DFT results

HSE06 gives YAlO3 (R-3c) (+1.2% biaxial strain in the (0001) plane) an average volume per atom of 10.2 A^3/atom. In the lab, unstrained YAlO3 (P63/mmc) shows a volume of 12.34 Å³/atom (diffraction).